LaRuSn(001) surface (C2/m), 14.9 Å film by DFT (r2SCAN) → WF 2.79 eV
LuAuSi(11-20) surface (P-6m2), 6.4 Å film by hybrid DFT (HSE06) (remark: doubtful: it includes the strain energy of another functional's geometry) → surface energy per unit area 1.48 J m⁻²
Ba2MgAu6Al, (11-20) slab, about 10 Å thick (on the ordered crystal's own axes) by GAM → theoretical band gap 0.00 eV
MnFe2Ni3(100) surface (C2/m), 3.7 Å film by DFT (LDA) → net magnetization 1.91 μB/atom
Nb2MoGa2(100) surface (P4/mbm), 6.7 Å film by optB88-vdW → WF 4.51 eV
Sr2LaRh (R3m) by hybrid DFT (HSE06) → theoretical band gap 0.00 eV
NbCr2Se6 (C2/m), nanosheet, 1 layer by vdW-DF2 → density of states within about 0.2 eV of the Fermi energy 0.459 states/eV per atom, spin polarisation near the Fermi level 67.75 %, max. atomic spin moment ms 2.638 Bohr magnetons
Ti4AgAl5 (P4/mmm) by DFT-PBEsol → atomic volume 15.8 Å3/atom
Heusler ScNi2Ga by hybrid DFT (HSE06) → density of states within about 0.4 eV of the Fermi energy 0.459 states/eV per atom
C49 TiSi2 (Cmcm) by rev-vdW-DF2 (remark: doubtful: it includes the strain energy of another functional's geometry) → formation enthalpy -0.57 eV per atom; vs expt.: TiSi2 (Fddd): formation enthalpy -171 kJ/mol (solute-solvent drop calorimetry)
Ti5Se4 (I4/m), Ti-site La (7-fold site), 10% La by r2SCAN+SOC → density of states within about 0.4 eV of the Fermi energy 0.707 states/eV per atom
ScRhNi2B (P4/mmm) by r2SCAN+rVV10 → density of states within about 0.4 eV of the Fermi energy 0.598 states/eV per atom
Mg3Pd2Ag3 (P-62m), neutral H in an interstitial position, 24-atom cell by hybrid DFT (HSE06) → density of states within about 0.4 eV of the Fermi energy 0.271 states/eV per atom
TiSnS3Se, sheet by HISS → theoretical largest spacing between adjacent energy levels near the Fermi level 0.709 eV, theoretical energy gap between occupied and unoccupied states 0.709 eV
Co3NiCu3 (I4mm), (100) surface, 3.7 Å film by DFT-PBEsol → WF 4.48 eV
LiPVO4F (P-1) by DFT (r2SCAN) (remark: doubtful: differences from other cells or methods may come from unequal k-meshes, smearings or other settings) → max. atomic spin moment ms 1.659 Bohr magnetons
thortveitite-type yttrium disilicate, Y-site Sr, 1 in 6 by rSCAN → total spin magnetic moment of the cell 1 Bohr magnetons, max. atomic spin moment ms 0.231 Bohr magnetons
CdZn7Te8 (P3m1), neutral vacant Te site (site 4 of 8), 48-atom cell, from the pure elements by DFT (r2SCAN) → ΔEf 2.11 eV
Ni2CuIn(100) surface (I-4m2), 9.3 Å film by hybrid DFT (HSE06) → theoretical band gap 0.00 eV
Sr2AlO3H (I4mm), neutral H vacancy, 35-atom cell by DFT (LDA) → total spin magnetic moment of the cell 1 Bohr magnetons, max. atomic spin moment ms 0.199 Bohr magnetons
PbMn2I6 (C2/m), sheet, 1 layer by HSE06+D3 → electron affinity χ 3.04 eV
Cu4TiSiSe2Te4 (Cm) by DFT-PBEsol → density of states within about 0.4 eV of the Fermi energy 0.437 states/eV per atom
Ge8Se3STe4, nanosheet by DFT (r2SCAN) (remark: doubtful: it includes the strain energy of another functional's geometry) → E_mix (reference: Ge2SeTe and Ge2STe sheets of the same type) -0.831 meV/atom
In6TeS2Se3 (P3m1) by r2SCAN+D3(BJ) → formation enthalpy -0.64 eV per atom
Hf4S4Se3Te (P3m1) by HSE06+D3(BJ) → density of states within about 0.4 eV of the Fermi energy 0.151 states/eV per atom
InGaAl4As6 (Cm), neutral As vacancy (site 1 of 6), 36-atom cell by HISS → theoretical largest spacing between adjacent energy levels near the Fermi level 0.798 eV, theoretical energy gap between occupied and unoccupied states 0.683 eV, total spin magnetic moment of the cell 1 Bohr magnetons, max. atomic spin moment ms 0.196 Bohr magnetons
TaNb2W2Mo, (100) slab, about 10 Å thick (on the ordered crystal's own axes), with Co for the outermost Mo by BLYP → net magnetization 0.06 μB/atom
TeO3 (C2/m), sheet, 1 layer by rVV10 → hole effective mass mh* harmonically averaged over directions 5.621 m_0
Hf2TiIrO8, (010) slab, about 10 Å thick ({110} on the underlying tetragonal axes), with S for the outermost O by hybrid DFT (HSE06) (remark: doubtful) → WF 5.84 eV
Ba2SrPbSe4 (P2/m), neutral Pb on the Se site (next to 3 Ba, 2 Pb and 1 Sr), 32-atom cell by DFT (r2SCAN) → total spin magnetic moment of the cell 2 Bohr magnetons, max. atomic spin moment ms 0.710 Bohr magnetons
Pd2AsTe (P-6m2), (11-20) surface, 7.9 Å film by r2SCAN+SOC → density of states within about 0.2 eV of the Fermi energy 0.479 states/eV per atom
HfTiSi (P4/nmm) by OFR2 (remark: doubtful: it includes the strain energy of another functional's geometry) → formation enthalpy -0.73 eV per atom